Crystal & Symmetry & System & observed & Theory & Remark & Result \\
\hline
Cd8S3Se3Te2 & Pm & neutral Se-on-S antisite (site 2 of 2), 32-atom cell & - & hybrid DFT (HSE06) & - & calculated widest band gap in the vicinity of the Fermi level 1.288 eV; calculated energy of the lowest unoccupied state relative to the highest occupied state 1.288 eV \\
β-GaN & - & Cr-for-Ga substitution, 1 out of 27 & undoped GaN (zincblende, F-43m): band gap 3.3 eV (0 K) & DFT (PBEsol) & doubtful & calculated widest band gap in the vicinity of the Fermi level 0.891 eV \\
Zn4SnGeO8 & I-4m2 & - & - & rMGGAC & - & calculated widest band gap in the vicinity of the Fermi level 1.746 eV; calculated energy of the lowest unoccupied state relative to the highest occupied state 1.746 eV \\
AgInPtO₄ & Imma & Hg-for-Ag substitution, 1 out of 4 & - & hybrid DFT (HSE06) & - & calculated widest band gap in the vicinity of the Fermi level 1.063 eV; calculated energy of the lowest unoccupied state relative to the highest occupied state 0.000 eV \\
RbHgBiBr6 & P312 & - & - & PBEsol+D3(BJ) & - & calculated widest band gap in the vicinity of the Fermi level 2.561 eV; calculated energy of the lowest unoccupied state relative to the highest occupied state 2.561 eV \\
Ba₄Zr₃O₁₀ & I4/mmm & Ca-for-Ba substitution (9-fold site), 1 out of 8 & - & HISS & - & calculated widest band gap in the vicinity of the Fermi level 5.531 eV; calculated energy of the lowest unoccupied state relative to the highest occupied state 5.531 eV \\
r-BN & R3m & Si substituting for N, 1 in 32 & undoped BN (3-layer polytype, R3m): optical gap 5.95 eV (8 K, micro-photoluminescence) & DD-RSH-CAM & doubtful & calculated widest band gap in the vicinity of the Fermi level 2.789 eV \\
K₂ScTlI₆ & R3 & Ba-for-K substitution (site 1 of 2), 1 out of 8 & - & hybrid DFT (HSE06) & - & calculated widest band gap in the vicinity of the Fermi level 2.990 eV; net magnetic moment of the simulation cell (spin only) 1 μB; maximum site-projected spin moment 0.275 μB \\
PtS & P4₂/m & Ca-for-Pt substitution (site 3 of 3), dopant: Ca, 12.5% & undoped PtS (tetragonal, B17, P42/mmc): optical gap 0.8 eV (polycrystal) & hybrid DFT (HSE06) & - & calculated widest band gap in the vicinity of the Fermi level 1.605 eV; calculated energy of the lowest unoccupied state relative to the highest occupied state 1.605 eV \\
zircon GdVO₄ & - & Si-for-vanadium substitution, 1 out of 6 & - & HISS & - & calculated widest band gap in the vicinity of the Fermi level 3.816 eV; calculated energy of the lowest unoccupied state relative to the highest occupied state 1.127 eV; net magnetic moment of the simulation cell (spin only) 41 μB; maximum site-projected spin moment 6.940 μB \\
stannite-type Cu₂ZnSnS₄ & - & Cd-for-Zn substitution, 1 out of 4 & - & SCAN0 & - & calculated widest band gap in the vicinity of the Fermi level 1.995 eV; calculated energy of the lowest unoccupied state relative to the highest occupied state 1.995 eV \\
CdSn3O4 & P21/m & neutral Cd-on-Sn antisite (site 2 of 3), 32-atom cell & - & Hartree-Fock+SOC & - & calculated widest band gap in the vicinity of the Fermi level 5.813 eV; calculated energy of the lowest unoccupied state relative to the highest occupied state 5.813 eV \\
Rb₂KAg₃Sb₂ & R-3m & - & - & rSCAN & - & calculated widest band gap in the vicinity of the Fermi level 1.541 eV; calculated energy of the lowest unoccupied state relative to the highest occupied state 1.541 eV \\
KSO₄ & P-1 & neutral O self-interstitial, 24 atoms per supercell & - & RS-DDH & - & calculated widest band gap in the vicinity of the Fermi level 8.897 eV; calculated energy of the lowest unoccupied state relative to the highest occupied state 8.897 eV \\
MgY₂HfO₆ & R3 & - & - & vdW-DF3-opt1 & - & calculated widest band gap in the vicinity of the Fermi level 4.750 eV; calculated energy of the lowest unoccupied state relative to the highest occupied state 4.750 eV \\
Lu2Sn2O7 & Fd-3m & Ca substituting for Lu, 1 in 8 & - & DFT (r2SCAN) & doubtful: the moment doesn't fit the electron count, so bands are partly filled on this k-mesh & calculated widest band gap in the vicinity of the Fermi level 3.501 eV; calculated energy of the lowest unoccupied state relative to the highest occupied state 0.000 eV \\
NaI3O8 & P-4 & P substituting for O (site 4 of 4), 3.12% P & - & hybrid DFT (HSE06) & - & calculated widest band gap in the vicinity of the Fermi level 1.690 eV; calculated energy of the lowest unoccupied state relative to the highest occupied state 1.690 eV; net magnetic moment of the simulation cell (spin only) 1 μB; maximum site-projected spin moment 0.526 μB \\
Rb2Ag2ZrSe2Te2 & C2 & neutral Se interstitial, 36-atom cell & - & HSE03 & - & calculated widest band gap in the vicinity of the Fermi level 2.153 eV; calculated energy of the lowest unoccupied state relative to the highest occupied state 2.153 eV \\
2H-BaNiO₃ & P6₃/mmc & - & - & hybrid DFT (HSE06) & - & calculated widest band gap in the vicinity of the Fermi level 3.139 eV; calculated energy of the lowest unoccupied state relative to the highest occupied state 3.139 eV \\
CsAgPSe₃ & P2₁/c & S-for-P substitution, 1 out of 4 & undoped CsAgPSe3 (P21/c): band gap 2.55 eV (powder, 295 K, diffuse reflectance) & hybrid DFT (HSE06) & - & calculated widest band gap in the vicinity of the Fermi level 1.182 eV; calculated energy of the lowest unoccupied state relative to the highest occupied state 1.182 eV; net magnetic moment of the simulation cell (spin only) 1 μB; maximum site-projected spin moment 0.438 μB \\
Zn₂Si₃O₈ & C2/m & - & - & HISS & - & calculated widest band gap in the vicinity of the Fermi level 6.042 eV; calculated energy of the lowest unoccupied state relative to the highest occupied state 6.042 eV \\
KMgTlSiTe₄ & I222 & Ag-for-Mg substitution, 1 out of 4 & - & B1WC & - & calculated widest band gap in the vicinity of the Fermi level 1.496 eV; net magnetic moment of the simulation cell (spin only) 1 μB; maximum site-projected spin moment 0.127 μB \\
Hf₃GeO₈ & I-42m & In-for-Hf substitution (8-fold site), 1 out of 12 & - & HSE12s & - & calculated widest band gap in the vicinity of the Fermi level 5.955 eV; calculated energy of the lowest unoccupied state relative to the highest occupied state 0.000 eV; net magnetic moment of the simulation cell (spin only) 1 μB; maximum site-projected spin moment 0.164 μB \\
Ga₂AlBP₄ & P3m1 & - & - & hybrid DFT (HSE06) & - & calculated widest band gap in the vicinity of the Fermi level 1.505 eV; calculated energy of the lowest unoccupied state relative to the highest occupied state 1.505 eV \\
CsAlC₂O₆ & R-3 & neutral Ar interstitial defect, 40 atoms per supercell & - & TASK & - & calculated widest band gap in the vicinity of the Fermi level 6.126 eV; calculated energy of the lowest unoccupied state relative to the highest occupied state 6.126 eV \\
SrMg2N2 & P4mm & Cu substituting for Mg, 8.33% Cu & - & DFT (PBEsol) & - & calculated widest band gap in the vicinity of the Fermi level 1.029 eV; calculated energy of the lowest unoccupied state relative to the highest occupied state 0.000 eV \\
AgNO₃ & P2₁2₁2 & - & - & DD-r²SCANH & - & calculated widest band gap in the vicinity of the Fermi level 5.221 eV; calculated energy of the lowest unoccupied state relative to the highest occupied state 5.221 eV \\
tetragonal Mg₂CoH₅ & - & - & band gap 2.0 eV (empty Mg p-states to valence band edge, X-ray absorption and emission) & hybrid DFT (HSE06) & - & calculated widest band gap in the vicinity of the Fermi level 1.134 eV; calculated energy of the lowest unoccupied state relative to the highest occupied state 1.134 eV \\
Cs₂FeNiC₆N₆ & Fm-3m & neutral Cs vacancy, 32 atoms per supercell & - & DFT (PBEsol) & doubtful & calculated widest band gap in the vicinity of the Fermi level 2.110 eV \\
LuVO₄ & C2/c & Pd-for-Lu substitution, 1 out of 4 & undoped LuVO4 (I41/amd): band gap 3.87 eV (luminescence excitation spectra) & hybrid DFT (HSE06) & - & calculated widest band gap in the vicinity of the Fermi level 1.898 eV; calculated energy of the lowest unoccupied state relative to the highest occupied state 1.898 eV; net magnetic moment of the simulation cell (spin only) 1 μB; maximum site-projected spin moment 0.607 μB \\
Zr₄Sn₈S₁₁ClSe₁₂ & P3m1 & - & - & rVV10 & doubtful & calculated widest band gap in the vicinity of the Fermi level 0.225 eV \\
BaCaHf₂O₆ & Imm2 & neutral O vacancy (site 3 of 3), 30 atoms per supercell & - & OFR2 & - & calculated widest band gap in the vicinity of the Fermi level 2.861 eV; calculated energy of the lowest unoccupied state relative to the highest occupied state 1.102 eV \\